First-principles data

At the HSE06 level, AgCu2SbS4 (I-42m) shows a computed VBM–CBM gap of 0.71 eV.
According to HSE06 with spin-orbit coupling, NaGaTe₂ (No. 122) has an offset of the lowest direct bandgap above the fundamental bandgap (HSE06 hybrid functional with spin–orbit interaction) of 0.00 eV and a HSE06 energy gap without minus with spin-orbit interaction of 0.20 eV.
According to r2SCAN+rVV10, from the Fermi surface, Ca4GaSn3 (Pmm2) has a ⟨ω_p⟩ of 2.40 eV.
At the TASK level, BaTi₄O₉ (No. 59) shows a computed direct–fundamental bandgap difference (TASK) of 0.23 eV.
At the AMSET without the carriers' screening of phonons (r2SCAN's bands fitted to HSE06's, with spin-orbit coupling) level, Cd3Te2S (P3m1) shows an AMSET electron drift mobility at T = 600 K of 138 cm²/(V s), an n-type PF_max at 600 K calculated with AMSET of 3.6 μW/(cm K²), a Seebeck coefficient calculated with AMSET at 600 K and an electron concentration of 10¹⁹ cm⁻³ of -150 μV/K, a peak n-type ZT at 600 K with an assumed lattice thermal conductivity of 0.18, a second-best-axis μ_n at 600 K computed with AMSET of 134 cm²/(V s) and a 1/τ_POP (electrons, pure crystal, 600 K) of 81.9 per ps.
At the r2SCAN level, the (011) Ti₃GaN surface (No. 63) shows a work function of 3.82 eV.
According to r2SCAN, Sc₅Ni₂ (No. 15) has a total magnetic moment per atom of 0.00 μ_B/atom.
According to B3LYP, of the electrons alone, at long wavelengths, GaPO₄ (No. 20) has a linear birefringence of 0.005 and an index of refraction of 1.507. When GaPO4 (quartz type, P3121) is measured, the refractive index is 1.603 (at 589 nm).
At the r2SCAN+rVV10 level, Sr₉Bi₃N₂ (No. 164) shows a rigidity modulus of 25 GPa and an E-modulus of 62 GPa.
According to r2SCAN+rVV10, the (120) surface of Ag2ZnBr2Cl2 (C2) has a surface formation energy of 0.31 J/m².
According to G0W0 with spin-orbit coupling, half-Heusler ZrIrSb has a computed VBM–CBM gap of 1.75 eV. As measured, ZrIrSb (F-43m) has an optical gap of 1.9 eV (diffuse reflectance).
At the r2SCAN level, the (111) CuPtO₂ surface (No. 53) shows an E_vac − E_VBM of 5.59 eV.